Calculated properties

| Compound | Symmetry | System | Theory | Remark | Result | experiment |
|---|---|---|---|---|---|---|
| Au₂Ag₃ | P2/m | - | GGA-PBEsol | doubtful: the k-mesh, or the interpolation on it, may be too coarse | average DOS within approximately ±0.2 eV of the Fermi level 0.246 states/eV per atom | - |
| HfSnPt₂S₈ | P2/m | - | rev-vdW-DF2 | - | hole effective mass m_h* harmonically averaged over directions 0.714 m_e | - |
| Mg₅ZnSe₃Te₃ | P3m1 | - | PET-MAD-S 1.6 (machine-learned potential) | - | average volume per atom 29.1 A^3/atom | - |
| CdHgV₂O₆ | P1 | P1 configuration, 100% heteroatomic pairs | PET-OMat-S (machine-learned potential) | - | average volume per atom 16.3 A^3/atom | - |
| FePt3Pd3 | Cm | on the lattice of FeCo3Pd3 | r²SCAN | - | average DOS within approximately ±0.2 eV of the Fermi level 0.879 states/eV per atom; spin polarization near the Fermi level -13.77 %; largest local magnetic moment (spin contribution) 3.247 Bohr magnetons | - |
| RbErS₂ | R-3m | under uniaxial strain of +1% in the [1-100] direction | GGA-PBEsol | - | average volume per atom 26.3 A^3/atom | unstrained RbErS2 (R-3m): volume 26.67 Å³/atom (293 K, diffraction) |
| Gd₂InO₂ | I4/mmm | - | GGA-PBEsol | - | average DOS within approximately ±0.2 eV of the Fermi level 0.686 states/eV per atom; spin polarization near the Fermi level -15.74 %; largest local magnetic moment (spin contribution) 6.765 Bohr magnetons | - |
| InAlO₃ | R3c | under biaxial strain of -1.5% in the (0001) plane | GGA-PBEsol | - | hole effective mass m_h* harmonically averaged over directions 2.178 m_e; E(ε) − E(0) 6.834 meV per atom; average in-plane normal stress (+ tensile, − compressive) -7.283 GPa | - |